Within PBE0, trigonal gallium aluminum nitride (Ga3AlN4) (P3m1, #156) (under +3% of biaxial strain in the (0001) plane) is found to have a calculated largest spacing between adjacent energy levels near the Fermi level of 4.053 eV and a calculated E_LUMO − E_HOMO of 4.053 eV. When Al0.25Ga0.75N (alloy, amorphous) is measured, the optical gap is 4.1 eV (film, from transmission cutoff near 300 nm, UV-visible transmission).
The (010) surface plane of monoclinic intermetallic PtNiCu2 (C2/m, #12) (5.3 Å film) was studied in optB88-vdW, where its D(E) averaged from about 0.2 eV below to about 0.2 eV above EF equals 1.294 states/eV per atom.
Within r2SCAN, the (100) surface plane of orthorhombic indium(I) chloride (Cmcm, #63) (6.4 Å film) is found to have an electron affinity of 3.30 eV.
The (100) surface plane of MoSi2-type Cr2Al (4.4 Å film) was studied in r2SCAN (remark: doubtful), where its work function φ equals 4.00 eV.
A 2D sheet of 3R-tungsten disulfide (R3m, #160) (1 layer) was studied in HSE06, where its calculated bandgap energy equals 2.43 eV. Experimentally, WS2 (R3m) has an optical gap of 2.02 eV (film, 1 layer, photoluminescence band centre).
The (11-20) surface plane of rhombohedral YZnPO (R-3m, #166) (9.6 Å film) was studied in MACE-MPA-0 (machine-learned potential), where its surface energy σ equals 0.93 J/m2.
Sn substituting for Ge in Ti3C2Ge (P63/mmc) (25% Sn) was studied in LAK, where its D(E) averaged from about 0.4 eV below to about 0.4 eV above EF equals 0.310 states/eV per atom.
Within LDA, chalcopyrite NaPN2 is found to have a calculated minimum vertical band gap of 4.771 eV.
The (11-20) surface of EuSrAsI (R3m) (4.5 Å film) was studied in PBEsol, where its net spin moment equals 1.75 μB per atom.
Within PBE, the (11-20) surface of BaSnF6 (R-3) (11.4 Å film) is found to have an ionisation energy of 9.19 eV.
Mn-site Cr (CrMn) in trigonal intermetallic MnCo2 (P-3m1, #164) (1 in 9) was studied in LDA, where its D(E) averaged from about 0.4 eV below to about 0.4 eV above EF equals 1.502 states/eV per atom.
Ga-site Pb (PbGa) (site 3 of 4) in trigonal Ga4Se3S (P3m1, #156) (6.25% Pb) was studied in PBE+D3 (remark: doubtful: the moment doesn't fit the electron count, so bands are partly filled on this k-mesh), where its cell spin magnetic moment equals 0.555 μ_B and its highest spin magnetic moment among all atomic sites equals 0.077 μ_B.